Simulation summary

Task: estimate the DFT (LDA) result for B32 LiAl (at 7.5 GPa).
Answer: atomic volume 13.7 Å3/atom

Task: estimate the DFT-PBE result for SnSi7 (space group P-43m) (-1% biaxial strain in the (001) plane) (remark: without LO-TO splitting).
Answer: highest-frequency Γ mode without LO–TO splitting 477 cm⁻¹

Q: What does DFT-r2SCAN give for a sheet of Sn3PbS2Se2 (+4.5% biaxial strain in its plane) (remark: doubtful)?
A: The IP is 4.75 eV.

Q: What does MACE-MPA-0 (machine-learned potential) give for Ta2AsP (space group P-6m2)?
A: The lowest zone-centre optic mode frequency (negative when imaginary) is 95.77 cm⁻¹.

Q: What does LDA+U give for Cu2InAlO4 (space group R-3m) (remark: doubtful)?
A: The directionally averaged hole effective mass (harmonic mean) is 2.391 m₀.

Task: estimate the DFT-PBEsol result for Sr2CdFeO4 (space group I4/mmm) (remark: without LO-TO splitting).
Answer: highest-frequency Γ mode without LO–TO splitting 526 cm⁻¹

Task: estimate the DFT-PBEsol result for Ga2Al3Sb2As3 (space group Cm).
Answer: density ρ 4.552 g/cc, average nearest-neighbor distance 2.494 Å, cell length a 13.75 Å, lattice constant b 4.149 Å, lattice constant c 10.13 Å and β (conventional cell) 119.6 degrees

Task: estimate the PET-OMat-S (machine-learned potential) result for Ni4GeSi3 (space group Pm).
Answer: VRH shear modulus G 59.04 GPa and Young's modulus (Voigt–Reuss–Hill average) 157.2 GPa

Q: What does DFT-PBE give for Mo6IrAu (space group Pm-3) (+3% biaxial strain in the (110) plane)?
A: The density ρ is 12.31 g/cc, the average nearest-neighbor distance is 2.547 Å, the maximum first-shell Au–neighbour separation r_max is 2.885 Å and the perpendicular strain ε⊥ along the (110) normal is -3.179 %.

Task: estimate the DFT-PBE result for Hf4Mo2BN (space group P-3m1) (at 16 GPa).
Answer: DOS within ~0.2 eV of EF 0.781 states/eV per atom

Q: What does MACE-MPA-0 (machine-learned potential) give for Nb2Al3Co3 (space group P-4m2)?
A: The atomic volume is 13.8 Å3/atom.

Task: estimate the DFT-PBEsol result for tetragonal rutile VO2.
Answer: DOS within ~0.2 eV of EF 0.517 states/eV per atom, spin polarisation near the Fermi level 92.14 % and maximum site-projected spin moment 0.829 μ_B

As measured, unstrained GaP (F-43m) has an electronic permittivity of 9.1 (300 K). As measured, unstrained GaP (sphalerite, F-43m) has a refractive index of 3.37.
Q: What does DFT-r2SCAN give for wurtzite GaP (space group P63mc) (+1.5% biaxial strain in the (0001) plane, other dimensions held)?
A: The lowest zone-centre optic mode frequency (negative when imaginary) is 82.82 cm⁻¹, the average high-frequency dielectric constant is 9.325 and the orientationally averaged refractive index in the long-wavelength limit is 3.054.

Q: What does DFT-PBEsol give for TiNb (space group Cmmm) (+2% biaxial strain in the (010) plane)?
A: The atomic volume is 17.3 Å3/atom.

Task: estimate the LDA+U result for Mn5SbO12 (space group C2/m) (+3.6% biaxial strain in the (001) plane, other dimensions held).
Answer: total magnetic moment per atom 0.89 μB per atom

Q: What does PBE+D3(BJ) give for Zn3InGaO6 (space group R3m) (-1.5% uniaxial strain along [0001])?
A: The calculated direct band gap is 0.986 eV.

Q: What does PW91 give for Nb2Mo4IrPt (space group Pm) (-1.6% uniaxial strain along [010])?
A: The DOS within ~0.2 eV of EF is 1.143 states/eV per atom, the strain energy Es is 5.307 meV/atom and the σ (uniaxial, tension positive) is -6.609 GPa.

Task: estimate the DFT-PBE result for RbO3Cl (space group R3m) (remark: without LO-TO splitting).
Answer: highest-frequency Γ mode without LO–TO splitting 877 cm⁻¹

Q: What does DFT-r2SCAN give for AlZn (space group P4/mmm) (remark: without LO-TO splitting)?
A: The highest-frequency Γ mode without LO–TO splitting is 198 cm⁻¹.

Q: What does DFT-PBEsol give for Hg4S3Se (space group Pm)?
A: The density ρ is 7.692 g/cc, the average nearest-neighbor distance is 2.561 Å, the cell length a is 6.877 Å, the lattice constant b is 4.206 Å, the lattice constant c is 7.295 Å and the β (conventional cell) is 90.04 degrees.

Task: estimate the DFT-PBEsol result for γ-SnF2 (+1.5% uniaxial strain along [001]).
Answer: ⟨ε⊥⟩ -0.351 %

Task: estimate the DFT-PBE result for Pd3Ni3Mn2N2 (space group P4mm) (-0.8% uniaxial strain along [001]).
Answer: ⟨ε⊥⟩ 0.258 %

Task: estimate the PET-MAD-S 1.6 (machine-learned potential) result for LiCu3In2 (space group P-3m1).
Answer: atomic volume 18.0 Å3/atom

In experiments on unstrained MgO (Fm-3m), the volume is 9.31 Å³/atom (296 K, diffraction).
Task: estimate the DFT-PBEsol result for periclase (MgO) (+2.4% biaxial strain in the (001) plane).
Answer: atomic volume 9.7 Å3/atom